First-principles data

In the lab, F6K2Tc (P-3m1) shows a volume of 14.91 Å³/atom (213 K, diffraction). With DFT (r2SCAN), we obtain for trigonal F6K2Tc [#164] a volume of 14.8 Å³ per atom.